Calculated properties

At the DFT (r2SCAN) level, FeBe₅ (F4̄3m) shows a total magnetic moment per atom of 0.30 μB/atom.
According to DFT (PBEsol), MnNaPO₅ (P1̄) (shear strain of +4.5% between the [001] and [010] directions) (remark: doubtful) has a hole effective mass (harmonic mean over directions) of 1.323 m_e.
According to DFT (r2SCAN), alpha-MgH₂ (P4₂/mnm) has a length of lattice vector a of 4.472 Å, a unit cell dimension c of 2.989 Å, a theoretical density of 1.462 g/cc and an average distance from each atom to its closest neighbor of 1.927 Å. Measurements on it find a = 4.503, c = 3.012 Å (α, rutile type) and a density of 1.44 g/cm³.
According to rev-vdW-DF2, IrFeMoGe (F4̄3m) (remark: not the ground state) has a total magnetic moment per atom of 0.54 μB/atom.
According to BEEF-vdW, Pb₃ZnS₄ (R3̄m) has an average electron effective mass of 0.28 m_e.
According to optPBE-vdW, Ni₈SbP₂ (C2/m) has a density of states within about 0.4 eV of the Fermi energy of 0.607 states/eV per atom.
At the PBE0 level, orthorhombic GaNdO₃ (+3% equibiaxial strain in (001)) shows a total magnetic moment per atom of 0.60 μB/atom.
According to SevenNet-0 (machine-learned potential), Bi₂Cd₄O (I4/mmm) (remark: doubtful: it relaxed to a cell whose proportions differ from the given one's by over 8%) has a min. optical phonon freq. at Γ (imag. as negative) of -61.32 cm^-1.
According to optB88-vdW, CoPtSr₂Si₂ (P4̄m2) (remark: doubtful: it relaxed to a cell whose proportions differ from the given one's by over 8%) has a theoretical band gap of 0.00 eV.
According to DFT (r2SCAN), CoNiCuAl2 (P3m1) (at 6 GPa) has a length of lattice vector a of 3.875 Å, a unit cell dimension c of 4.797 Å, a theoretical density of 6.258 g/cc, an average distance from each atom to its closest neighbor of 2.347 Å, a shortest center-to-vertex distance in the Cu coordination polyhedron of 2.381 Å and a distance from Cu to its farthest first-shell neighbor of 2.754 Å.
According to DFT (r2SCAN), VHg (Pm-3m) (remark: not the ground state) has a density of states within about 0.2 eV of the Fermi energy of 1.598 states/eV per atom, a Fermi velocity averaged over the Fermi surface of 2.803 10⁵ m/s, a DOS spin polarization near E_F of 72.39 % and a largest local spin magnetic moment μ_spin of 2.367 μB.
According to SevenNet-0 (machine-learned potential), ScZr₂Mg₂ (I4/mmm) (remark: doubtful: it relaxed to a cell whose proportions differ from the given one's by over 8%) has an incompressibility of 67 GPa.
At the DFT (PBEsol) level, BaZnGa2Ge (F222) (F222 order) shows a density of states within about 0.4 eV of the Fermi energy of 0.317 states/eV per atom and an energy per atom referenced to the I4̄m2 atomic arrangement of -7.366 meV atom⁻¹.
According to DFT-LDA, LiH₃O₂ (C2/m) (+1.5% equibiaxial strain in (001)) has a theoretical lowest direct bandgap of 4.984 eV.
At the DFT (r2SCAN) level, Bi₆Ag₂AuPd (P2) shows a mean first-shell distance at the Bi site of 3.197 Å.
According to rVV10, MnGeBr4 (C2/m) (on the lattice of MnGeCl4) has a VRH shear modulus G of 19.10 GPa, a VRH Young's modulus of 51.46 GPa, a largest local spin magnetic moment μ_spin of 4.433 μB and a ν (Hill average) of 0.347.
According to DFT (PBEsol), Ni₄CaSb₂ (R3̄m) has an E_form of -0.38 eV per atom.
At the hybrid DFT (HSE06) level, ZnPt₂Ge₂ (P3̄m1) (at p = 8 GPa) shows a density of states within about 0.2 eV of the Fermi energy of 0.213 states/eV per atom, a VRH shear modulus G of 40.22 GPa, a VRH Young's modulus of 112.3 GPa, a second-order elastic constant C11 of 206.1 GPa, a second-order elastic constant C12 of 141.7 GPa and a second-order elastic constant C13 of 170.1 GPa.
At the HSE06+D3 level, Bi₄As₂Se₃ (P3̄m1) shows a theoretical band gap of 0.74 eV.
At the hybrid DFT (HSE06) level, VC (P6₃/mmc) (wurtzite starting geometry) (remark: doubtful: it includes the strain energy of another functional's geometry) shows an E_form of -0.47 eV per atom. Experimentally, VC (cubic face-centered, Fm-3m) has a formation enthalpy of -24.1 kcal/mol.
At the DFT-LDA level, CrTi₅ (Cmmm) (remark: doubtful: it includes the strain energy of another functional's geometry) shows an E_form of 0.05 eV per atom.
According to rev-vdW-DF2, CClN (I4mm) (at p = 2 GPa) has a cell volume per atom of 19.2 Å3/atom. Experimentally, CClN (Pmmn) at ambient pressure has a volume of 21.63 Å³/atom (diffraction).
According to DFT-LDA, Hg₄Se₃S (Cm) (remark: doubtful: it includes the strain energy of another functional's geometry) has an energy per atom referenced to the Pm atomic arrangement of 0.428 meV atom⁻¹.
At the DFT (PBEsol) level, InGa3P3Sb (P3m1) shows a second-order elastic constant C44 of 30.70 GPa, a ν (Hill average) of 0.272, an empirical Vickers hardness estimate of 5.422 GPa, a longitudinal sound speed in the polycrystalline material of 4.905 km s⁻¹, a S-wave velocity of the polycrystalline material of 2.744 km s⁻¹ and a Debye temperature from elastic constants of 317.7 K.
At the MACE-MPA-0 (machine-learned potential) level, Sn₅Ge₂Si₃ (R3m) shows a cell volume per atom of 28.0 Å3/atom.
According to PET-OMat-S (machine-learned potential), PbNi₈Gd₂Ge (Immm) has an incompressibility of 125 GPa.
According to DFT (r2SCAN), AlRh₄Ti₅ (P4/mmm) has an E_form of -0.70 eV per atom.
According to DFT (r2SCAN), Y₄SiGeTe₂ (Imma) (Imma configuration, 46% heteroatomic pairs) has an energy per atom referenced to the P2/m atomic arrangement of 3.188 meV atom⁻¹.
At the MACE-MPA-0+D3(BJ) (machine-learned potential) level, HfZrTiSiSe8 (I-4) shows a cell volume per atom of 22.0 Å3/atom.
According to DFT (r2SCAN), Ni₃Co₃Mo₄ (P3m1) has a cell volume per atom of 13.0 Å3/atom.
According to PBEsol+DMFT, Zr7Cr6 (R-3m) (on the lattice of Ta7Cr6) has a theoretical band gap of 0.00 eV.
According to PET-MAD-S 1.6 (machine-learned potential), IrMgRbCl₆ (P312) has a min. optical phonon freq. at Γ (imag. as negative) of 62.36 cm^-1.